{"compound": "GaCd3Sb3", "space_group": "C222_1", "method": "r2SCAN+rVV10", "volume [Å³ per atom]": 29.3}
{"compound": "WNiBa2O6", "space_group": "Fm-3m", "method": "r2SCAN+U", "volume [Å³ per atom]": 13.2, "measured": "volume = 13.11 Å³/atom (diffraction)"}
{"compound": "Os4MnVGe2", "space_group": "P4/mmm", "method": "r2SCAN", "volume [Å³ per atom]": 13.6}
{"compound": "TlY2F7", "space_group": "C2/m", "method": "PBE", "volume [Å³ per atom]": 14.9}
{"compound": "Al3PtLa", "space_group": "I4mm", "method": "r2SCAN", "volume [Å³ per atom]": 20.4}
{"compound": "ordered K0.5Na0.5BF4", "space_group": "R32", "method": "HSE06", "volume [Å³ per atom]": 13.9}
{"compound": "NiFeO(AsO4)", "space_group": "C2/c", "method": "HSE06", "volume [Å³ per atom]": 11.7}
{"compound": "Cs2PbSn", "space_group": "C2", "method": "r2SCAN+rVV10", "volume [Å³ per atom]": 46.5}